First-principles data

PW91 run on Ti3Co5 (Im-3m) finished: density of states within about 0.2 eV of the Fermi energy = 1.414 states/eV per atom, spin polarization near the Fermi level = -52.53 %, largest single-site spin moment (m_max) = 0.797 μ_B
HSE06@PBE run on zinc(II) oxide (F-43m), +1.5% [111] uniaxial strain finished: computed VBM–CBM gap = 2.41 eV; vs lab value: unstrained ZnO (zinc blende, F-43m): band gap 3.27 eV
SevenNet-0 (machine-learned potential) run on CoNi3Si8 (Pm-3m) finished: volume per atom = 13.2 Å³ per atom
MACE-MPA-0 (machine-learned potential) run on α-hafnium finished: elastic constant C44 = 56.66 GPa, isotropic Poisson ratio (VRH) = 0.314, longitudinal sound speed in the polycrystalline material = 3.753 km/s, polycrystalline shear wave velocity = 1.954 km/s, Debye temperature ΘD from the average sound velocity = 230.9 K; vs lab value: C44 55.7 GPa, Poisson's ratio 0.26 (hcp), longitudinal speed of sound 3.67 km/s (298 K), transverse speed of sound 2000 m/s (hcp), Debye temperature 252 K (compiled low-temperature limit)
MACE-MPA-0 (machine-learned potential) run on Al3Ti3C4 (P3m1) (remark: without LO-TO splitting) finished: top zone-centre optical mode = 576 cm^-1
GGA-PBE run on NbVN2 (P3m1), biaxially strained by -0.5% in the (0001) plane finished: cell parameter a = 2.850 Å, c = 11.11 Å, density = 7.304 g/cc, average nearest-neighbor distance = 2.132 Å, minimum distance from Nb to its nearest neighbors = 2.187 Å, longest center-to-vertex distance in the Nb coordination polyhedron = 2.238 Å
DFT-LDA run on WTiO4 (Cmmm) finished: cell parameter a = 6.572 Å, cell length b = 6.790 Å, c = 2.815 Å, density = 7.816 g/cc, average nearest-neighbor distance = 1.953 Å, minimum distance from W to its nearest neighbors = 1.940 Å
MACE-MPA-0+D3(BJ) (machine-learned potential) run on SnGeSi4O12 (C2) finished: enthalpy of formation = -2.55 eV atom⁻¹
DFT-LDA run on TaZr3N4 (R-3m) finished: volume per atom = 11.3 Å³ per atom
GGA-PBEsol run on chalcopyrite zinc tin arsenide finished: bulk modulus B0 = 61 GPa
r²SCAN run on TiTa (Cmmm), -0.8% [100] uniaxial strain finished: volume per atom = 17.5 Å³ per atom
PET-MAD-S 1.6+D3(BJ) (machine-learned potential) run on TaSbO5 (I4mm) (remark: without LO-TO splitting) finished: top zone-centre optical mode = 1006 cm^-1